First-principles data

formula	space group	case	functional	remark	result	measured
Mo4GaC2As	P-6m2	-	GGA-PBEsol	without LO-TO splitting	top optical phonon 623 cm-1	-
PbSn2Si	I-42d, tetragonal	under uniaxial strain of -1% in the [110] direction	HSE	-	energy relative to the unstrained cell 0.764 meV/atom; uniaxial stress, positive in tension -0.762 GPa	-
Zn5Hg3S5Se3	P3m1, trigonal	(0001)-plane biaxial strain: +1.2%	r²SCAN	-	energy relative to the unstrained cell 2.200 meV/atom; mean in-plane stress, positive in tension 1.258 GPa	-
Nb2KRbO6	I4mm, tetragonal	-	MACE-MPA-0 (machine-learned potential)	-	volume 14 Å³/atom	-
GaInCu2O4	C2/m, monoclinic	-	LDA+U	-	mean electron mass 0.39 m_e	-
SrBaSi	F-43m, cubic	-	HSE12	-	volume 40 Å³/atom	-
Si2Se	Cmcm, orthorhombic	under an applied pressure of 2 GPa	r2SCAN+rVV10	without LO-TO splitting	top optical phonon 540 cm-1	-
ZrHfCSb	P63mc, hexagonal	-	PET-OMat-S (machine-learned potential)	-	elastic constant C44 89.62 GPa; Poisson's ratio (Hill average) 0.293; longitudinal speed of sound in a polycrystal 4.890 km/s; transverse speed of sound in a polycrystal 2.647 km/s; elastic Debye temperature 337.1 K	-
NaAlSe2	P-3m1	-	GGA-PBEsol	-	energy of formation -1.0 eV/atom	-
GaCuPdLa	R3m, rhombohedral	-	GGA-PBEsol	-	density of states within about 0.2 eV of the Fermi level 0.676 states/eV per atom; mean Fermi velocity 4.335 10⁵ m/s; shear modulus (Hill average) 27.85 GPa; Young's modulus (Hill average) 75.14 GPa; elastic constant C11 140.6 GPa; elastic constant C12 66.28 GPa	-
VAuO3	Cm, monoclinic	-	GGA-PBEsol	-	static permittivity 11	-
AuInBi	P63mc	-	MS-B86bl	-	volume 26 Å³/atom	-
ZnCa4O5	I4, tetragonal	strained +3.6% in shear between [001] and [110]	MACE-MPA-0+D3(BJ) (machine-learned potential)	without LO-TO splitting	top optical phonon 441 cm-1	-
Hg3ZnS4	R3m, rhombohedral	-	GGA-PBEsol	-	shear modulus (Hill average) 18.04 GPa; Young's modulus (Hill average) 49.40 GPa; elastic constant C11 87.85 GPa; elastic constant C12 47.40 GPa; elastic constant C13 47.55 GPa; elastic constant C33 108.8 GPa	-
Cu2AuLa	R3m, rhombohedral	-	HSE	-	energy of formation -0.4 eV/atom	-
MoSiC2	R3m, rhombohedral	-	GGA-PBEsol	-	density of states within about 0.2 eV of the Fermi level 0.400 states/eV per atom; mean Fermi velocity 3.154 10⁵ m/s; shear modulus (Hill average) 99.16 GPa; Young's modulus (Hill average) 259.1 GPa; elastic constant C11 389.5 GPa; elastic constant C12 155.4 GPa	-
Cu4TiAgPt4	Pmmm, orthorhombic	-	BLYP	-	density of states within about 0.4 eV of the Fermi level 0.516 states/eV per atom	-
BiZn2Sr2SbF2	P4mm, tetragonal	fixed Ba2Zn2BiSbF2 cell	r²SCAN	-	mean distance to the nearest neighbour 2.691 Å; mean distance from the Sr site to its 4 nearest neighbours 2.583 Å	-
Ag4ScY	C2/m, monoclinic	ε_biax = +1.5% in the (010) plane, all other strains zero	GGA-PBEsol	-	density of states within about 0.2 eV of the Fermi level 0.419 states/eV per atom; energy relative to the unstrained cell 5.571 meV/atom; mean in-plane stress, positive in tension 2.973 GPa	-
Al3Co5	Im-3m, cubic	-	GGA-PBEsol	-	volume 11 Å³/atom	-
Bi2O2Se (bismuth oxyselenide)	I4/mmm, tetragonal	(110)-plane biaxial strain: +3%	SCAN+rVV10	-	volume 19 Å³/atom	unstrained Bi2O2Se (I4/mmm): volume = 18.49 Å³/atom (diffraction)
chalcopyrite silver aluminium sulfide	-	-	DD-PBE0	-	computed band gap 3.4 eV	band gap = 3.13 eV (single crystal, room-temperature gap)
AlGaN2	R-3m, rhombohedral	under an applied pressure of 6 GPa	CAM-B3LYP	-	computed band gap 7.0 eV	-
zinc silicate-III	-	(010)-plane biaxial strain: +0.5%	r2SCAN+D3(BJ)-ATM	-	computed smallest direct gap 3.369 eV	unstrained Zn2SiO4 (willemite, R-3): band gap = 5.4 eV
Sn2InCuBa	Imm2, orthorhombic	-	GAM	-	volume 29 Å³/atom	-
MgLaZn2Ge2	P-3m1	-	r²SCAN	-	volume 20 Å³/atom	-
bismuth-I	-	-	MACE-MPA-0 (machine-learned potential)	-	volume 37 Å³/atom	volume = 34.99 Å³/atom (4 K, diffraction)
BiNbO4 (bismuth niobate)	Cmc21, orthorhombic	under uniaxial strain of +2.25% in the [010] direction	r²SCAN	-	volume 14 Å³/atom	unstrained BiNbO4 (P-1): volume = 13.55 Å³/atom (diffraction)
LaSb2O4Cl	P4/mmm, tetragonal	-	GGA-PBEsol	-	lowest optical phonon at the zone centre (negative if imaginary) 60.44 cm⁻¹; mean electronic relative permittivity 6.529; long-wavelength refractive index (mean over directions) 2.555	-
PtSBr2	P21/m	+2% biaxial strain in the (100) plane	r2SCAN+rVV10	-	lattice constant a 7.424 Å; lattice constant b 3.562 Å; lattice constant c 7.772 Å; density 6.388 g/cm³; mean distance to the nearest neighbour 2.346 Å; shortest distance from Pt to its first shell of neighbours 2.309 Å	-
Cs2FrI3Cl6	C2/m, monoclinic	-	r²SCAN	-	lowest optical phonon at the zone centre (negative if imaginary) 33.01 cm⁻¹; mean electronic relative permittivity 3.219; long-wavelength refractive index (mean over directions) 1.794	-
Au2Pb5O8	I4/mmm, tetragonal	-	SG4	-	volume 16 Å³/atom	-